Calculated properties

Crystal, Space group, Case, Functional, Calculated direct band gap [eV], measured
wurtzite aluminum nitride, -, ε_biax = -1% in the (0001) plane, GW (G0W0@PBE), 5.988, "unstrained AlN (2H, P63mc): band gap = 6.2 eV (direct)"
tetragonal calcium carbide, -, +3% uniaxial deformation along [110], PBE0@PBE, 4.495, -
B2NAs, "P-4m2, #115", under 6 GPa pressure, B3LYP, 1.531, -
B3N2As, "I-4m2, #119", -, DFT (PBEsol), 0.827, -
rock salt calcium sulfide, -, "biaxially strained by +1.5% in the (001) plane, cell otherwise fixed", GW (G0W0@PBE), 5.013, "unstrained CaS (NaCl type, Fm-3m): smallest direct gap = 5.34 eV (single crystal, 2 K, direct gap at X point)"
boron suboxide, "R-3m, #166", "biaxially strained by -3% in the (0001) plane, cell otherwise fixed", LAK, 2.413, -
CuI, Cmcm, -, r2SCAN meta-GGA, 0.814, CuI (F-43m): band gap = 3.12 eV
zinc blende gallium phosphide, -, under 0.5 GPa pressure, DFT (PBE), 1.950, "GaP (zincblende, F-43m) at ambient pressure: smallest direct gap = 2.78 eV (300 K)"
α-B, R-3m, -0.8% biaxial strain in the (10-10) plane, HSE06@PBE, 2.278, "B (amorphous): smallest direct gap = 1.38 eV (film, from spectral dependence of imaginary permittivity, optical constants)"
NaInSe2, R-3m, -, HSE06@PBE, 2.083, -
InScN2, "P4/mmm, #123", -, GW (G0W0@LDA), 1.693, -
KTaO3, Pm-3m, -, r2SCAN meta-GGA, 3.238, "smallest direct gap = 4.15 eV (295 K, spectroscopic ellipsometry)"
AlBPSb, "P3m1, #156", -, PBE0, 2.697, -
wurtzite cadmium selenide, -, under 3 GPa pressure, GLLB-SC, 1.656, "CdSe (α, P63mc) at ambient pressure: band gap = 1.74 eV (298 K)"
NbNaS2, "P63/mmc, #194", -, GW (G0W0@PBEsol), 1.833, -
wurtzite ZnO, P63mc, "+2% uniaxial strain along [0001], other dimensions held", GW (G0W0@PBE), 1.735, "unstrained ZnO (wurtzite, P63mc): band gap = 3.35 eV (300 K, direct)"